Computed values

Formula & Space group & System & measured & Method & Remark & Result \\
\hline
tetragonal Zr-Ti-Mn compound ZrTi$_{2}$Mn & P4/mmm & (1 1 0) slab, d$_{slab}$ = 6.4 Å & - & HSE & - & calculated band gap E$_{g}$ 0.00 eV \\
hexagonal Co-Ni compound CoNi$_{7}$ & P$\bar{6}$m2 & neutral C interstitial (C$_{\mathrm{i}}$), Ni-rich limit, 24-atom supercell & - & MACE-MPA-0 (machine-learned potential) & - & ΔE$_{f}$ 0.65 eV \\
tetragonal beryllium boride (Be$_{4}$B) & P4/nmm & neutral B-on-Be antisite defect (B$_{\mathrm{Be}}$) (11-fold site), B-rich limit, 40-atom supercell & - & LDA & - & ΔE$_{f}$ 1.02 eV \\
tetragonal Ti-Au compound TiAu$_{4}$ & I4/m & (1 0 0) slab, d$_{slab}$ = 12.9 Å & - & HSE & doubtful: it includes the strain energy of another functional's geometry & surface energy 1.71 J/m2 \\
tetragonal ordered Cd$_{0.2}$Hg$_{0.8}$Te & I$\bar{4}$ & Sb-on-Te substitution (Sb$_{\mathrm{Te}}$) (next to 4 Hg), 1 in every 15 substituted & - & r2SCAN+rVV10 & - & substitution energy 0.96 eV \\
1T-NbSe$_{2}$ & P$\bar{3}$m1 & Zn-on-Nb substitution (Zn$_{\mathrm{Nb}}$), 1 in every 9 substituted & - & r2SCAN+rVV10 & - & substitution energy 2.31 eV \\
tetragonal manganese boride (Mn$_{2}$B) & I4/mcm & (1 0 1) slab, d$_{slab}$ = 4.7 Å & - & GGA-PBEsol & doubtful & mean density of states in a window of roughly ±0.2 eV centred on E$_{F}$ 0.739 states/eV per atom; electron spin polarization in an energy window around E$_{F}$ -6.29 %; largest single-site spin moment (m$_{max}$) 2.696 Bohr magnetons \\
Sc4GaGeC2 & P-6m2 & (11-20) surface, 8.2 Å film & - & r²SCAN & doubtful & mean density of states in a window of roughly ±0.2 eV centred on E$_{F}$ 0.310 states/eV per atom \\
tetragonal SrTiO$_{3}$ & - & Cd-on-Ti substitution (Cd$_{\mathrm{Ti}}$), 1 in every 8 substituted & - & PET-OMat-S (machine-learned potential) & - & substitution energy 9.76 eV \\
rhombohedral neodymium aluminum hydride (NdAlH$_{6}$) & R$\bar{3}$m & (11$\bar{2}$0) slab, d$_{slab}$ = 6.3 Å & - & PBEsol+SOC & - & surface energy 0.53 J/m2 \\
tetragonal manganese copper nitride (Mn$_{2}$Cu$_{2}$N) & P4/mmm & - & - & PBEsol+SOC & - & mean density of states in a window of roughly ±0.4 eV centred on E$_{F}$ 0.643 states/eV per atom; largest single-site spin moment (m$_{max}$) 3.740 Bohr magnetons; highest atom-resolved orbital moment m$_{L}$ in absolute value 0.015 Bohr magnetons \\
monoclinic ScSb$_{5}$Se$_{6}$Te$_{3}$ & Cm & - & - & TM & - & calculated band gap E$_{g}$ 0.63 eV \\
stannite Cu$_{2}$CdSnS$_{4}$ & I$\bar{4}$2m & Bi-on-Cu substitution (Bi$_{\mathrm{Cu}}$), 1 in every 8 substituted & - & LDA & doubtful: it includes the strain energy of another functional's geometry & substitution energy 2.58 eV \\
hexagonal Sc-Co-In compound Sc$_{3}$CoIn & P6$_{3}$/mmc & Ni-on-Co substitution (Ni$_{\mathrm{Co}}$), 1 in every 6 substituted & - & SCAN+rVV10 & - & mean density of states in a window of roughly ±0.4 eV centred on E$_{F}$ 0.786 states/eV per atom \\
tetragonal niobium cobalt arsenide (Nb$_{4}$CoAs) & P4/mcc & neutral Co-on-Nb antisite defect (Co$_{\mathrm{Nb}}$), 24-atom supercell, elemental reference states & - & PET-OMat-S (machine-learned potential) & - & ΔE$_{f}$ 1.25 eV \\
orthorhombic lutetium zirconium oxide (Lu$_{2}$ZrO$_{5}$) & Cmcm & (0 0 1) slab, d$_{slab}$ = 10.7 Å & - & HISS+SOC & - & electron affinity χ 0.98 eV \\
tetragonal Zr-Pd-Bi compound ZrPd$_{6}$Bi & P4/mmm & Sb-on-Bi substitution (Sb$_{\mathrm{Bi}}$), 1 in every 4 substituted & - & r²SCAN & - & a-axis lattice constant 4.034 Å; cell parameter along the c axis 8.116 Å; average nearest-neighbor distance at the 12-coordinate dopant site 2.865 Å; relative change in volume per atom -0.745 % \\
tetragonal nickel tantalum oxide (NiTaO$_{4}$) & I4$_{1}$md & - & - & GGA-PBEsol & - & C33 393.3 GPa; C44 100.6 GPa; largest single-site spin moment (m$_{max}$) 0.790 Bohr magnetons; ν (Hill average) 0.309; polycrystalline longitudinal sound velocity 6.345 km/s; isotropic aggregate V$_{S}$ 3.335 km/s \\
pyrochlore Nd$_{2}$Sn$_{2}$O$_{7}$ & - & - & ordered moment 1.708 μB (pyrochlore, powder, for Nd, 0.06 K, quoted from earlier experiment) & OFR2 & - & largest single-site spin moment (m$_{max}$) 2.265 Bohr magnetons \\
V2NiCu & P4/mmm & (110) surface, 8.8 Å film & - & HSE & - & mean density of states in a window of roughly ±0.2 eV centred on E$_{F}$ 0.545 states/eV per atom \\
MgCdSSe & Cm & Cu substituting for Mg (next to 1 S and 3 Se), 1 in 8 & - & HSE & - & calculated largest E$_{g}$ near the Fermi energy 1.462 eV; calculated energy gap between occupied and unoccupied states 0.000 eV; largest single-site spin moment (m$_{max}$) 0.338 Bohr magnetons \\
Li4Be2SnGe & P-4m2 & - & - & MACE-MPA-0 (machine-learned potential) & - & cell volume per atom 13.3 Å³/atom \\
tetragonal La-Au-Zn-In compound LaAuZn$_{2}$In & I$\bar{4}$m2 & (1 0 0) slab, d$_{slab}$ = 4.4 Å & - & HSE & - & calculated band gap E$_{g}$ 0.00 eV \\
tetragonal V-Rh-Ga compound VRh$_{6}$Ga & P4/mmm & Ni-on-Rh substitution (Ni$_{\mathrm{Rh}}$) (next to 8 Rh and 4 V), 1 in every 24 substituted & - & GGA-PBEsol & - & mean density of states in a window of roughly ±0.4 eV centred on E$_{F}$ 0.901 states/eV per atom \\
monoclinic copper titanium oxide (Cu$_{2}$Ti$_{3}$O$_{8}$) & C2/m & neutral Li interstitial (Li$_{\mathrm{i}}$), 26-site supercell & - & GAM & not the ground state & total spin magnetic moment of the cell 3 Bohr magnetons; largest single-site spin moment (m$_{max}$) 0.439 Bohr magnetons \\
davemaoite (CaSiO$_{3}$) & Pm$\bar{3}$m & - & - & GGA-PBEsol & - & calculated largest E$_{g}$ near the Fermi energy 3.942 eV; calculated energy gap between occupied and unoccupied states 3.942 eV \\
V$_{2}$CSn MAX phase & P6$_{3}$/mmc & (11$\bar{2}$0) slab, d$_{slab}$ = 7.7 Å & - & r²SCAN & - & mean density of states in a window of roughly ±0.2 eV centred on E$_{F}$ 0.771 states/eV per atom \\
monoclinic Pd-Au-In compound Pd$_{2}$Au$_{3}$In$_{2}$ & C2/m & - & - & GGA-PBEsol & - & enthalpy of formation -0.33 eV/atom \\
tetragonal magnesium tin selenide (Mg$_{3}$SnSe$_{4}$) & I$\bar{4}$2m & Cu-on-Sn substitution (Cu$_{\mathrm{Sn}}$), 1 in every 5 substituted & - & PET-MAD-S 1.6+D3(BJ) (machine-learned potential) & - & substitution energy -0.56 eV \\
triclinic AgAlSiTe$_{3}$Se & P1 & - & - & MACE-MPA-0 (machine-learned potential) & - & cell volume per atom 30.3 Å³/atom \\
trigonal scandium indium oxide (Sc$_{9}$In$_{3}$O$_{2}$) & P$\bar{3}$m1 & N-on-O substitution (N$_{\mathrm{O}}$), 1 in every 4 substituted & - & r²SCAN & - & substitution energy 1.76 eV \\
monoclinic titanium cobalt nickel silicide (TiCo$_{2}$NiSi$_{2}$) & P2$_{1}$/m & neutral Co-on-Ni antisite defect (Co$_{\mathrm{Ni}}$), 24-atom supercell, elemental reference states & - & r²SCAN & - & ΔE$_{f}$ 0.27 eV \\